[r2SCAN+rVV10 with HSE06 band edges] orthorhombic Ba2MgBi2 (No. 36), europium dopant on a barium site, Wyckoff site 4a, (x, y, z) = (0, 0.03, 0), atomic chemical potentials minimizing the defect formation energy (remark: further charges may be stable): formation energy with Fermi level at valence band top (charge +1) = 0.09 eV, formation energy with Fermi level at valence band top (charge 0) = 0.05 eV
[r2SCAN] monoclinic Lu2WO6 (No. 13): volume = 11.9 Å³/atom; vs measured: volume 11.96 Å³/atom (300 K, diffraction)